DFT results

* orthorhombic SBr in Aea2, pressure: 6 GPa: rVV10 (remark: without LO-TO splitting) highest Γ-point phonon frequency 517 1/cm
* tetragonal CdGa2Se4 (cadmium gallium selenide) in P-42m: PBEsol (remark: without LO-TO splitting) highest Γ-point phonon frequency 264 1/cm; vs experimental value: CdGa2Se4 (I-4): highest zone-centre phonon = 257 cm⁻¹ (single crystal, room-temperature Raman)
* rhombohedral GaOF in R3m, pressure: 6 GPa: rVV10 (remark: without LO-TO splitting) highest Γ-point phonon frequency 556 1/cm
* Au2Nb3 in I4/mmm, at 3 GPa: r2SCAN (remark: without LO-TO splitting) highest Γ-point phonon frequency 191 1/cm
* monoclinic PbCO2Cl in C2/m: r2SCAN (remark: without LO-TO splitting) highest Γ-point phonon frequency 1650 1/cm
* hexagonal SrPdCd in P-6m2: PBEsol (remark: without LO-TO splitting) highest Γ-point phonon frequency 165 1/cm
* trigonal Ga2Al2PBi3 in P3m1: r2SCAN (remark: without LO-TO splitting) highest Γ-point phonon frequency 402 1/cm
* CoGeN2 in P63/mmc: r2SCAN (remark: without LO-TO splitting) highest Γ-point phonon frequency 731 1/cm
* rock-salt tantalum carbide, +1.5% uniaxial deformation along [111]: r2SCAN (remark: without LO-TO splitting) highest Γ-point phonon frequency 536 1/cm
* CaAu2InS4 in I-42m: HSE06 (remark: without LO-TO splitting) highest Γ-point phonon frequency 326 1/cm
* WZ gallium arsenide, under biaxial strain of +1.5% in the (11-20) plane: HSE06 (remark: without LO-TO splitting) highest Γ-point phonon frequency 264 1/cm; vs experimental value: GaAs (P63mc): highest zone-centre phonon = 267 cm⁻¹ (nanostructure, Raman scattering at room temperature)
* cubic Rb4ClBr3 in Pm-3m: PBEsol+D3(BJ) (remark: without LO-TO splitting) highest Γ-point phonon frequency 114 1/cm
* orthorhombic Ba2CuPdGe6 in Amm2: PBEsol (remark: without LO-TO splitting) highest Γ-point phonon frequency 209 1/cm
* ZrTiNi2Ge4 in P4mm, at 20 GPa: MACE-MPA-0 (machine-learned potential) (remark: without LO-TO splitting) highest Γ-point phonon frequency 325 1/cm
* orthorhombic InAl2As3 in Imm2, under biaxial strain of -1.2% in the (001) plane: PBEsol (remark: without LO-TO splitting) highest Γ-point phonon frequency 357 1/cm
* hexagonal Eu2PdCuP2 in P-6m2: HSE06 (remark: without LO-TO splitting) highest Γ-point phonon frequency 317 1/cm
* hexagonal Mg3AuAl3Si2 in P-62m: PBEsol (remark: without LO-TO splitting) highest Γ-point phonon frequency 345 1/cm
* cubic LiCdIrH6 in F-43m: r2SCAN (remark: without LO-TO splitting) highest Γ-point phonon frequency 2172 1/cm
* tetragonal LuNi2Si2 in I4/mmm: PET-OMat-S (machine-learned potential) (remark: without LO-TO splitting) highest Γ-point phonon frequency 435 1/cm
* hexagonal YVB4 in P6/mmm: PET-OMAD-S (machine-learned potential) (remark: without LO-TO splitting) highest Γ-point phonon frequency 793 1/cm
* monoclinic Ba2LaBiO6 in C2/m, [010] axis strained by -4.5%, remaining dimensions unchanged: PET-OMAD-S+D3(BJ) (machine-learned potential) (remark: without LO-TO splitting) highest Γ-point phonon frequency 664 1/cm
* ZrTiZn in I4mm: N12 (remark: without LO-TO splitting) highest Γ-point phonon frequency 213 1/cm
* cubic ZrRhCo4 in F-43m: PBEsol (remark: without LO-TO splitting) highest Γ-point phonon frequency 352 1/cm
* orthorhombic YSc6GaN8 in Cmmm: PBEsol (remark: without LO-TO splitting) highest Γ-point phonon frequency 634 1/cm